Calculated properties

Within GGA-PBEsol, arsenopyrite (FeAsS) ((100) biaxial strain, ε = +1%) is found to have a lattice constant a of 5.664 Å, a unit-cell edge length b of 5.661 Å, a cell parameter along the c axis of 5.753 Å, a crystallographic density Dx of 6.342 g/cm³, an average nearest-neighbour interatomic distance of 2.239 Å and a shortest bond length from As to its first coordination sphere of 2.371 Å. Measurements on FeAsS (P21/c) find a = 5.761, b = 5.684, c = 5.767 Å (single crystal, 298 K, single-crystal X-ray diffraction, on the paper's own axes). Measurements on unstrained FeAsS (arsenopyrite, P21/c) find a density of 6.1 g/cm³ (298 K).